First-principles data

DFT-HSE06 run on K2NiF4-type Ba2ZrO4 finished: calculated minimum vertical gap between the valence and conduction bands = 4.79 eV, calculated energy gap including spin-orbit interaction = 4.60 eV
DFT-HSE06 run on YBi2CuO4Cl2 (I-4m2) finished: calculated minimum vertical gap between the valence and conduction bands = 2.09 eV, calculated energy gap including spin-orbit interaction = 1.74 eV, mass density = 6.75 g/cc, ΔE vs. competing phases = 1 meV/atom
DFT-HSE06 run on As2P9 (C2/c) finished: calculated minimum vertical gap between the valence and conduction bands = 1.93 eV, calculated energy gap including spin-orbit interaction = 1.93 eV
r2SCAN+rVV10 run on Th2HfSe6 (P-31m) finished: calculated minimum vertical gap between the valence and conduction bands = 2.15 eV
DFT-HSE06 run on Ag2ZnSi4H3I3 (P-1) finished: calculated minimum vertical gap between the valence and conduction bands = 1.80 eV
DFT-HSE06 run on MgCdTeSe (R3m) finished: calculated minimum vertical gap between the valence and conduction bands = 1.83 eV
r2SCANh run on Rb2ZnBr4 (P2_1/m) finished: calculated minimum vertical gap between the valence and conduction bands = 5.04 eV, calculated energy gap including spin-orbit interaction = 4.94 eV, mass density = 3.67 g/cc
DFT-HSE06 run on SrO2 (I4_1/acd) finished: calculated minimum vertical gap between the valence and conduction bands = 5.28 eV
DFT-HSE06 run on CsHS4 (P1) finished: calculated minimum vertical gap between the valence and conduction bands = 2.98 eV, calculated energy gap including spin-orbit interaction = 2.78 eV
r2SCAN+U+rVV10 run on cubic SrTiO3 (Pm-3m) finished: calculated minimum vertical gap between the valence and conduction bands = 2.83 eV [expt.: smallest direct gap 3.85 eV (spectroscopic ellipsometry at room temperature)]
DFT-HSE06 run on BiI3 (Cmcm) finished: calculated minimum vertical gap between the valence and conduction bands = 2.79 eV, calculated energy gap including spin-orbit interaction = 1.57 eV [expt.: BiI3 (R-3): smallest direct gap 1.96 eV (single crystal, spectroscopic ellipsometry), band gap 1.73 eV]
DFT-HSE06 run on Mg3WO6 (R-3) finished: calculated minimum vertical gap between the valence and conduction bands = 4.99 eV, mass density = 5.38 g/cc, ΔE vs. competing phases = 25 meV/atom
DFT-r2SCAN run on MgBAsO5 (P2_1/c) finished: calculated minimum vertical gap between the valence and conduction bands = 4.01 eV
DFT-HSE06 run on ordered LaIn0.5Al0.5O3 (Cmc2_1) finished: calculated minimum vertical gap between the valence and conduction bands = 4.11 eV
DFT-HSE06 run on Ba7V4O17 (R-3m) finished: calculated minimum vertical gap between the valence and conduction bands = 4.67 eV
DFT-HSE06 run on BeBCN3 (P6_3/m) finished: calculated minimum vertical gap between the valence and conduction bands = 3.22 eV, mass density = 1.80 g/cc, ΔE vs. competing phases = -23 meV/atom
DFT-HSE06 run on TeO2 (Ia-3) finished: calculated minimum vertical gap between the valence and conduction bands = 2.77 eV, mass density = 5.40 g/cc, ΔE vs. competing phases = 85 meV/atom [expt.: TeO2 (alpha-TeO2 (paratellurite), P41212): smallest direct gap 3.79 eV (powder, diffuse reflectance spectroscopy); TeO2 (phase not stated): density 5.91 g/cm³ (one of two forms listed, form not named)]
DFT-r2SCAN run on NiAs-type MgTe (P63/mmc) finished: calculated minimum vertical gap between the valence and conduction bands = 2.72 eV [expt.: MgTe (F-43m): band gap 3.67 eV (2 K)]
DFT-HSE06 run on BaTiO3 (P6_3/mmc) finished: calculated minimum vertical gap between the valence and conduction bands = 3.32 eV [expt.: BaTiO3 (tetragonal, P4mm): smallest direct gap 3.13 eV (single crystal, 298 K, from k^2 extrapolation, optical absorption edge)]
DFT-HSE06 run on LiBiO3 (Pnna) finished: calculated minimum vertical gap between the valence and conduction bands = 2.45 eV, calculated energy gap including spin-orbit interaction = 2.49 eV, mass density = 7.25 g/cc, ΔE vs. competing phases = 27 meV/atom [expt.: LiBiO3 (Pccn): optical gap 1.8 eV (diffuse reflectance), optical gap 1.63 eV (diffuse reflectance)]
DFT-HSE06 run on LiMg2Al9Sb8Te4 (I222) finished: calculated minimum vertical gap between the valence and conduction bands = 1.85 eV, calculated energy gap including spin-orbit interaction = 1.65 eV
DFT-HSE06 run on ordered Mg0.5Cd0.5SiP2 (Pc) finished: calculated minimum vertical gap between the valence and conduction bands = 2.53 eV, calculated energy gap including spin-orbit interaction = 2.46 eV
r2SCAN+D4 run on SiTeS (P21/c) finished: calculated minimum vertical gap between the valence and conduction bands = 1.90 eV
DFT-HSE06 run on YPS4 (I4_1/acd) finished: calculated minimum vertical gap between the valence and conduction bands = 3.26 eV, calculated energy gap including spin-orbit interaction = 3.23 eV
r2SCAN+rVV10 run on ordered RuTe0.25Se1.75 (R3) finished: calculated minimum vertical gap between the valence and conduction bands = 0.67 eV
DFT-HSE06 run on NaGaTe2 (I4/mcm) finished: calculated minimum vertical gap between the valence and conduction bands = 1.10 eV, calculated energy gap including spin-orbit interaction = 0.83 eV, mass density = 4.98 g/cc, ΔE vs. competing phases = 9 meV/atom
DFT-HSE06 run on DyUO4 (I4_1/amd) (remark: 4f levels left out) finished: calculated minimum vertical gap between the valence and conduction bands = 2.70 eV
DFT-HSE06 run on vacancy-ordered double perovskite K2TiCl6 (Fm-3m) finished: calculated minimum vertical gap between the valence and conduction bands = 3.41 eV
DFT-HSE06 run on B6PoO12 (R-3) finished: calculated minimum vertical gap between the valence and conduction bands = 3.17 eV, calculated energy gap including spin-orbit interaction = 2.98 eV
DFT-HSE06 run on BaB2S (P4/mmm) finished: calculated minimum vertical gap between the valence and conduction bands = 0.92 eV
DFT-HSE06 run on AuGaS2 (Ibam) finished: calculated minimum vertical gap between the valence and conduction bands = 1.45 eV, calculated energy gap including spin-orbit interaction = 1.32 eV
DFT-HSE06 run on Ca4SiN4 (P-1) finished: calculated minimum vertical gap between the valence and conduction bands = 2.77 eV